First-principles data

Within CHGNet 0.3.0 (machine-learned potential), AlBNP [Pmm2, no. 25] (-1% biaxial strain in the (010) plane) (remark: doubtful: it relaxed to a cell whose proportions differ from the given one's by over 8%; without LO-TO splitting) is found to have an ω_max(Γ) of 529 cm-1.
Sn2CN4 [Aea2, no. 41] (-1.2% uniaxial strain along [001]) was studied in DFT-PBEsol (remark: without LO-TO splitting), where its ω_max(Γ) equals 2156 cm-1.
MgHgZn2Se4 [P-4m2, no. 115] (-1.5% biaxial strain in the (001) plane) was studied in DFT-HSE06 (remark: without LO-TO splitting), where its ω_max(Γ) equals 326 cm-1.
Within SevenNet-l3i5 (machine-learned potential), LaGaOTe2 [Pca21] (remark: without LO-TO splitting) is found to have an ω_max(Γ) of 442 cm-1.
Within DFT-r2SCAN, Mg2Zn2S3Se [P3m1, no. 156] (remark: without LO-TO splitting) is found to have an ω_max(Γ) of 390 cm-1.
Within DFT-PBEsol, ordered Al0.25In0.75Te [Pm-3m, no. 221] (remark: without LO-TO splitting) is found to have an ω_max(Γ) of 132 cm-1.
Sr2LaYAg2Se6 [Cm] was studied in SevenNet-l3i5 (machine-learned potential) (remark: without LO-TO splitting), where its ω_max(Γ) equals 180 cm-1.
zinc-blende InP [F-43m] (+1% biaxial strain in the (110) plane) was studied in DFT-r2SCAN (remark: without LO-TO splitting), where its ω_max(Γ) equals 292 cm-1. Experimentally, unstrained InP (zinc blende, F-43m) has a highest zone-centre phonon of 305 cm⁻¹ (single crystal, 300 K, Raman scattering).
Within DFT-PBEsol, Zn2ZrTiO6 [R3, no. 146] (remark: without LO-TO splitting) is found to have an ω_max(Γ) of 743 cm-1.
ZrTa [P4/nmm, no. 129] was studied in EAM (force field) (remark: without LO-TO splitting), where its ω_max(Γ) equals 188 cm-1.
VRu2Ga [Fm-3m] was studied in HISS (remark: without LO-TO splitting), where its ω_max(Γ) equals 276 cm-1.
Within DFT-PBEsol, CoRh4Al5 [P4/m, no. 83] (remark: without LO-TO splitting) is found to have an ω_max(Γ) of 392 cm-1.
Within DFT-PBEsol, RhAsS [P213, no. 198] (remark: without LO-TO splitting) is found to have an ω_max(Γ) of 379 cm-1.
Ti4AgZn [P4/mmm, no. 123] was studied in DFT-PBEsol (remark: without LO-TO splitting), where its ω_max(Γ) equals 289 cm-1.
Sc2PbSb [R-3m] was studied in DFT-r2SCAN (remark: without LO-TO splitting), where its ω_max(Γ) equals 228 cm-1.
Within DFT-PBEsol, Zr3SnO [Pm-3m, no. 221] (remark: without LO-TO splitting) is found to have an ω_max(Γ) of 473 cm-1.
Within DFT-PBEsol, tungsten silicide [Fddd, no. 70] (remark: without LO-TO splitting) is found to have an ω_max(Γ) of 406 cm-1. Experiment gives WSi2 (I4/mmm) a highest zone-centre phonon of 450 cm⁻¹ (film, Raman scattering).
Within CAM-B3LYP, Ti2PtNiGe2 [R3m] (remark: without LO-TO splitting) is found to have an ω_max(Γ) of 317 cm-1.
Within DFT-r2SCAN, lithium hydroselenide [Cc, no. 9] (+1.6% uniaxial strain along [001]) (remark: without LO-TO splitting) is found to have an ω_max(Γ) of 2360 cm-1.
Within DFT (LDA), HfPdAgAl [F-43m] (remark: without LO-TO splitting) is found to have an ω_max(Γ) of 239 cm-1.
In3GaNAs3 [P3m1, no. 156] was studied in DFT-PBEsol (remark: without LO-TO splitting), where its ω_max(Γ) equals 488 cm-1.
Ba3SrTa2O9 [P-3m1, no. 164] (-1% biaxial strain in the (0001) plane) was studied in DFT-PBEsol (remark: without LO-TO splitting), where its ω_max(Γ) equals 833 cm-1.
La2CoSn [R3m, no. 160] (+1.6% biaxial strain in the (11-20) plane) was studied in DFT-PBEsol (remark: without LO-TO splitting), where its ω_max(Γ) equals 191 cm-1.
Within HSE06+D3, elemental nitrogen [P63/mmc, no. 194] (remark: without LO-TO splitting) is found to have an ω_max(Γ) of 2556 cm-1. As measured, N2 (Pa-3) has a highest zone-centre phonon of 2328 cm⁻¹ (Raman).
Tl3InP2As2 [C2] was studied in DFT-HSE06 (remark: without LO-TO splitting), where its ω_max(Γ) equals 311 cm-1.
YVOSe2 [C2/m, no. 12] was studied in DFT-PBEsol (remark: without LO-TO splitting), where its ω_max(Γ) equals 469 cm-1.
AuCu3Zn4 [P4/mmm, no. 123] (+1.5% shear strain between [100] and [001]) was studied in DFT-r2SCAN (remark: without LO-TO splitting), where its ω_max(Γ) equals 211 cm-1.
SrCuZnGa2 [I-4m2] was studied in PET-OMAD-S (machine-learned potential) (remark: without LO-TO splitting), where its ω_max(Γ) equals 205 cm-1.
La4Pd3O8 [I4/mmm] was studied in DFT-r2SCAN (remark: without LO-TO splitting), where its ω_max(Γ) equals 591 cm-1.
Ge2Bi2Te5 [R3m] was studied in r²SCAN+rVV10 (remark: without LO-TO splitting), where its ω_max(Γ) equals 183 cm-1.
Cu2SiS3 [Cmc21, no. 36] was studied in DFT-r2SCAN (remark: without LO-TO splitting), where its ω_max(Γ) equals 553 cm-1.
Within DFT-PBEsol, KNa4CuO2Se [P4/mmm, no. 123] (+3% uniaxial strain along [001], other dimensions held) (remark: without LO-TO splitting) is found to have an ω_max(Γ) of 621 cm-1.